Calculated properties

With GGA-PBEsol, we obtain for GdGa in Cmcm (+0.5% biaxial strain in the (001) plane) a net magnetic moment of 3.74 μB per atom.

Calculations on tetragonal HfZrN$_{2}$ in P4/mmm, #123 (uniaxial [110] strain of -1%) with GGA-PBE yield a volume of 11.8 Å³ per atom.

With GGA-PBE, we obtain for TaNbN2 in Cm a volume of 10.9 Å³ per atom.

Calculations on AlInGa2S6 in R3 (-1.5% uniaxial strain along [11-20]) with LDA yield a calculated smallest direct gap of 1.140 eV.

Calculations on InGa3Se4 in Cm (-1.6% biaxial strain in the (100) plane) with rev-vdW-DF2 yield a volume of 25.6 Å³ per atom.

Calculations on a sheet of InGaS2 (+0.5% uniaxial strain along a shortest lattice vector) with GGA-PBEsol yield a mean electron effective mass of 0.24 electron masses.

Calculations on cubic CaF$_{2}$ in Fm$\bar{3}$m, #225 (biaxially strained by +0.5% in the (111) plane) with LDA yield a mean electron effective mass of 0.55 electron masses.

With non-SCC DFTB (tight binding), we obtain for 3C-SiC an energy relative to the P3m1 structure of -6.78 meV/atom.

With AM05, we obtain for orthorhombic In$_{4}$AlP$_{5}$ in Imm2, #44 (pressurized to 8 GPa) a mean electron effective mass of 0.12 electron masses.

With GFN1-xTB (tight binding), we obtain for WZ InAs (biaxially strained by -1.2% in the (11$\bar{2}$0) plane) an energy relative to the unstrained cell of 1.787 meV/atom and a mean in-plane stress, positive in tension of -0.855 GPa.

Calculations on trigonal In$_{3}$GaSe$_{4}$ in P3m1, #156 with PBE+D3(BJ) yield a lattice constant a of 3.954 Å, a lattice constant c of 16.55 Å, a density of 5.409 g/cm³, a mean distance to the nearest neighbour of 2.612 Å, a shortest distance from In to its first shell of neighbours of 2.619 Å and a longest distance from In to its first shell of neighbours of 2.779 Å.

Calculations on ReMoO6 in P4/mmm (-2% uniaxial strain along [100]) with GGA-PBEsol yield a density of states within about 0.2 eV of the Fermi level of 0.154 states/eV per atom and a uniaxial stress, positive in tension of -13.73 GPa.

Calculations on cubic SnOS in P2$_{1}$3, #198 with optB88-vdW (remark: doubtful) yield a shear modulus (Hill average) of 10.27 GPa, a Young's modulus (Hill average) of 29.68 GPa, an elastic constant C11 of 103.5 GPa, an elastic constant C12 of 81.32 GPa, an elastic constant C44 of 9.76 GPa and a Poisson's ratio (Hill average) of 0.444.

Calculations on BaHfAl4 in F-43m with MACE-MPA-0 (machine-learned potential) yield a volume of 20.7 Å³ per atom.

Calculations on monoclinic TiPtS$_{4}$ in C2/m, #12 with r2SCAN+rVV10 yield a calculated smallest direct gap of 0.640 eV.

With GGA-PBE, we obtain for SbBP2 in P3m1 a formation energy of 0.21 eV per atom.

With Tersoff (force field), we obtain for Ge3Si7 in Imm2 (-1.5% biaxial strain in the (001) plane) a volume of 20.4 Å³ per atom.

With GGA-PBE, we obtain for cubic MnAl$_{4}$ in Im$\bar{3}$m, #229 (in the unit cell of MnGa$_{4}$) a density of states within about 0.4 eV of the Fermi level of 0.456 states/eV per atom and a largest spin moment on one atom of 0.856 μB.

Calculations on YLuAl2O6 in P-3m1 (+1.6% biaxial strain in the (10-10) plane) with mBJ yield a mean electron effective mass of 0.46 electron masses.

Calculations on hexagonal NaCdP in P6$_{3}$mc, #186 with HSE06@PBE yield a calculated band gap of 0.79 eV.

With PET-OMat-S (machine-learned potential), we obtain for tetragonal CaMnBi$_{2}$ in I$\bar{4}$m2, #119 a volume of 27.9 Å³ per atom. Measurements on CaMnBi2 (P4/nmm) find a volume of 28.05 Å³/atom (diffraction).

With GGA-PBEsol, we obtain for rhombohedral Cd$_{2}$Zn$_{2}$S$_{3}$Se in R3m, #160 (uniaxial [0001] strain of +3%) a volume of 22.9 Å³ per atom.

With r²SCAN, we obtain for Rb2MgCoF6 in P4/mmm a largest spin moment on one atom of 2.730 μB.

Calculations on cubic FeCr$_{2}$S$_{4}$ in Fd$\bar{3}$m, #227 (uniaxial [110] strain of +1.2%) with HSE yield a net magnetic moment of 0.29 μB per atom. As measured, unstrained FeCr2S4 (spinel, Fd-3m) has a saturation moment per atom of 0.227 μB.

Calculations on trigonal MoVS$_{4}$ in P$\bar{3}$m1, #164 (uniaxial [1$\bar{1}$00] strain of +0.5%) with LDA yield a net magnetic moment of 0.00 μB per atom.

Calculations on huebnerite manganese tungsten oxide (NM calculation) with GGA-PBEsol yield an energy relative to the ferromagnetic start of 1002 meV per Mn atom.

Calculations on hexagonal In$_{6}$GeS in P$\bar{6}$m2, #187 with GGA-PBEsol yield a density of states within about 0.2 eV of the Fermi level of 0.403 states/eV per atom.

With GGA-PBEsol, we obtain for monoclinic LaCuSTe in P2$_{1}$/c, #14 (under biaxial strain of +1.5% in the (010) plane, other dimensions fixed) a calculated band gap of 0.38 eV.

Calculations on cubic LiPb$_{2}$ReO$_{6}$ in Fm$\bar{3}$m, #225 with GGA-PBE yield a hole mass (harmonic mean over directions) of 0.503 m_e, a shear modulus (Hill average) of 36.39 GPa, a Young's modulus (Hill average) of 96.68 GPa, an elastic constant C11 of 123.1 GPa and an elastic constant C12 of 79.39 GPa.

Calculations on MoNbCN in Pmm2 with GGA-PBE yield a density of states within about 0.2 eV of the Fermi level of 0.149 states/eV per atom.

With GGA-PBEsol, we obtain for monoclinic Ga$_{5}$AlN$_{6}$ in Cm, #8 (biaxially strained by +0.8% in the (001) plane) a calculated band gap of 2.15 eV.

With GGA-PBEsol, we obtain for Ga2AlBAs4 in P3m1 (-4.5% uniaxial strain along [1-100]) a mean transverse strain of 1.068 %.